Calculated properties

Calculations on MoNiCa₂O₆ [R3, no. 146] with r2SCAN+U (remark: the magnetic order is undecided) yield a largest site-resolved magnetic moment of 1.69 μ_B, a J_s of 0.19 T and a ferromagnetic stabilization energy relative to the lowest competing magnetic order of 0.0 meV per magnetic atom. With r²SCAN, we obtain for BC₃N [R3m, no. 160] an atomic volume of 5.8 Å^3/atom. Calculations on antiperovskite SnCo₃C [Pm3̄m, no. 221] with GGA-PBEsol yield a crystallographic density D_x of 9.38 g/cm^3, a decomposition energy (negative if stable) of 6 meV/atom and a DOS(E_F) of 0.79 per eV per atom. Calculations on NaCo3Ru4O12 [Im-3] with r²SCAN yield an enthalpy of formation of -1.25 eV per atom. With r2SCAN+U, we obtain for Cr₂Sr₃O₆ [I4/mmm, no. 139] a shear modulus of 70 GPa and an elastic modulus (E) of 177 GPa. Calculations on Ru₂O₅ [C2/c, no. 15] with the learned potential PET-MAD, at its own relaxed structure and not DFT's yield a MLIP-relaxed volume of 10.54 Å^3/atom, a ML-potential energy of formation for structures optimised with the same potential of -0.997 eV per atom and a ML-potential decomposition energy (negative if stable, all structures relaxed with the same potential) of 20 meV/atom. Calculations on Mg3N2 [Pn-3m] (no spin) with r²SCAN yield an enthalpy of formation of -0.49 eV per atom. Experiment gives Mg3N2 (Ia-3) a formation enthalpy of -461.1 kJ/mol (298 K). Calculations on MoTi₃N₅ [Cmcm, no. 63] with r²SCAN yield an enthalpy of formation of -1.38 eV per atom. Calculations on SbO(AsO4) [P212121] (no spin) with r2SCAN+rVV10 yield an atomic volume of 14.0 Å^3/atom. As measured, SbO(AsO4) (P212121) has a volume of 14.04 Å³/atom (diffraction). Calculations on MnYTe₃ [P2₁/m, no. 11] with r2SCAN+rVV10 yield an atomic volume of 27.7 Å^3/atom. With r2SCAN+rVV10, we obtain for Sn₃AlInN₄ [P3m1, no. 156] a crystallographic density D_x of 5.53 g/cm^3, a decomposition energy (negative if stable) of 127 meV/atom, a cohesive energy per atom of 4.29 eV per atom and a DOS(E_F) of 0.17 per eV per atom. Calculations on the (105) surface of Fe₂YB₂ [I4/mmm, no. 139] with GGA-PBEsol yield a surface formation energy of 2.39 J m⁻².